Calculated properties

We ran BEEF-vdW on Y6GaSn2 (P-62m) and found that its density of states within about 0.2 eV of the Fermi level is 1.633 states/eV per atom.

When the scheelite yttrium orthoniobate (101) surface (4.7 Å film) is calculated with PBEsol, the calculated smallest direct gap is 3.886 eV. As measured, bulk YNbO4 (C2/c) has a band gap of 4.4 eV (transmittance).

When a Sr_La center in zircon-type lanthanum orthovanadate (1 in 6) is calculated with DD-r2SCANH, the calculated gap between filled and empty levels is 0.000 eV, the net spin moment of the cell is 1 μB and the largest spin moment on one atom is 0.173 μB.

When Bi substituting for Te in SnTeS4 (Pmn21) (1 in 4) is calculated with DSH, the calculated gap between filled and empty levels is 0.000 eV.

When a slab model of the (0001) surface of AuCu₂Sn₄ (about 9 Å thick (on the ordered crystal's own axes), with Pb for the outermost Sn) is calculated with PBEsol, the work function is 3.93 eV.

When a slab model of the (101̄0) surface of Au₅Al (about 13 Å thick ({11-20} on the underlying hexagonal axes), with Cu for the outermost Au) is calculated with HSE06, the calculated band gap is 0.00 eV.

We ran BEEF-vdW on a neutral As_P center (next to 4 B) in AlB₂P₂As (P2₁) (48-atom cell) and found that its calculated widest gap near the Fermi level is 0.471 eV and its calculated gap between filled and empty levels is 0.471 eV.

We ran r²SCAN on the Cr₃Ru (110) surface (P4/mmm) (8.0 Å film) (remark: doubtful) and found that its mean distance to the nearest neighbour is 2.543 Å, its distance between the film's outermost nuclei is 6.412 Å and its shortest distance between two atoms is 2.517 Å.

We ran r2SCAN+SOC on PdZnIn₄ (P4/mmm) and found that its density of states within about 0.2 eV of the Fermi level is 0.338 states/eV per atom.

We ran r²SCAN on the VRu₃Si₂ (110) surface (P4/mmm) (6.2 Å film) and found that its density of states within about 0.2 eV of the Fermi level is 0.463 states/eV per atom and its largest spin moment on one atom is 0.000 μB.

We ran optB86b-vdW on the BPSe₄ (100) surface (I4̄) (5.6 Å film) (remark: doubtful: it includes the strain energy of another functional's geometry) and found that its surface energy is 0.37 J/m2.

We ran HSE06 on a slab model of the (110) surface of HfZrCSi (about 12 Å thick (on the ordered crystal's own axes), with Al for the outermost Si) and found that its work function is 4.68 eV.

When hafnium monoboride (HfB) (Cmcm) is calculated with PBEsol, the calculated band gap is 0.00 eV. When HfB (phase not stated) is measured, the band gap is 0 eV (a metal, no gap).

We ran r²SCAN on Fe₂Pt₃Cu (P4/mmm) and found that its net magnetic moment is 1.20 μB/atom.

When a Sn_Bi center (site 1 of 3) in Bi₃SbSe₃Te₃ (Cm) (1 in 12) is calculated with HSE06+D3(BJ) (remark: doubtful: the k-mesh, or the interpolation on it, may be too coarse), the calculated widest gap near the Fermi level is 0.586 eV.

We ran optB88-vdW on the YAuSi (001) surface (Pnma) (15.4 Å film) and found that its density of states within about 0.2 eV of the Fermi level is 0.554 states/eV per atom.

When Zr₄NbZn₅ (P4/mmm) is calculated with optB88-vdW (remark: doubtful: it includes the strain energy of another functional's geometry), the formation energy is -0.22 eV/atom.

We ran r²SCAN on the CuPt-ordered InGaSb₂ (112̄0) surface (4.5 Å film) and found that its mean distance to the nearest neighbour is 2.664 Å, its distance between the film's outermost nuclei is 3.043 Å and its shortest distance between two atoms is 2.609 Å.

We ran PBEsol on a Pb_Mo center (next to 4 Nb and 4 Ta) in TaNb₃Mo₄ (Pmmm) (1 in 16) and found that its substitution energy is 1.81 eV.

When a Sc_Zr center in HfZrTi₂Si₈ (Pmm2) (1 in 4) is calculated with r²SCAN, the lattice constant a is 3.601 Å, the lattice constant b is 3.611 Å, the lattice constant c is 14.13 Å, the mean distance from the doped site to its 10 nearest neighbours is 2.784 Å and the change in volume per atom is 0.013 %.

When the Ru₂IrSi₃ (101) surface (P4/mmm) (11.2 Å film) is calculated with optB86b-vdW, the density of states within about 0.2 eV of the Fermi level is 0.345 states/eV per atom.

When a neutral Va_Na center in NaAgIn₂Te₄ (I4̄) (32-atom cell, from the pure elements) is calculated with TM (remark: doubtful: it includes the strain energy of another functional's geometry), the formation energy is 2.36 eV.

We ran r²SCAN on ScZrIrAg (F-43m) and found that its density of states within about 0.4 eV of the Fermi level is 0.697 states/eV per atom.

We ran HSE06 on the MgCd₄SeTe₄ (010) surface (Cm) (9.1 Å film) and found that its calculated band gap is 2.38 eV.

When Ta₅Fe (P4/mmm) is calculated with r2SCAN+rVV10, the net magnetic moment is 0.09 μB/atom.

When Sc₃Co₂Zn₃ (P31m) is calculated with r²SCAN, the density of states within about 0.4 eV of the Fermi level is 0.777 states/eV per atom.

We ran HSE06 on CaPd₁₂Sn₃ (P4/mmm) and found that its elastic constant C33 is 194.5 GPa, its elastic constant C44 is 67.79 GPa and its Poisson's ratio (Hill average) is 0.327.

When a Ta_Sc center in ScHfIr₂ (P4/mmm) (1 in 8) is calculated with r2SCAN+SOC, the substitution energy is 1.70 eV.

We ran HSE06 on a neutral Va_Hf center in zircon-type hafnium(IV) silicate (36-atom cell) (remark: doubtful: a hybrid seldom loses a moment, so this one has probably kept a false state from its start) and found that its calculated widest gap near the Fermi level is 4.130 eV, its calculated gap between filled and empty levels is 1.113 eV, its net spin moment of the cell is 0.000 μB and its largest spin moment on one atom is 0.432 μB. Experiment gives undoped HfSiO4 (amorphous) a band gap of 6.0 eV.

When CoPt₈ (I4/mmm) is calculated with PBEsol, the density of states within about 0.2 eV of the Fermi level is 1.370 states/eV per atom, the spin polarisation near the Fermi level is -33.58 % and the largest spin moment on one atom is 2.117 μB.

When Ni4AuSn (C2/m) is calculated with r²SCAN, the density of states within about 0.4 eV of the Fermi level is 1.158 states/eV per atom.

We ran r²SCAN on an Ag_Cu center (next to 10 Cu and 2 Ir) in IrCu₇ (Fm3̄m) (1 in 28) and found that its density of states within about 0.4 eV of the Fermi level is 0.475 states/eV per atom.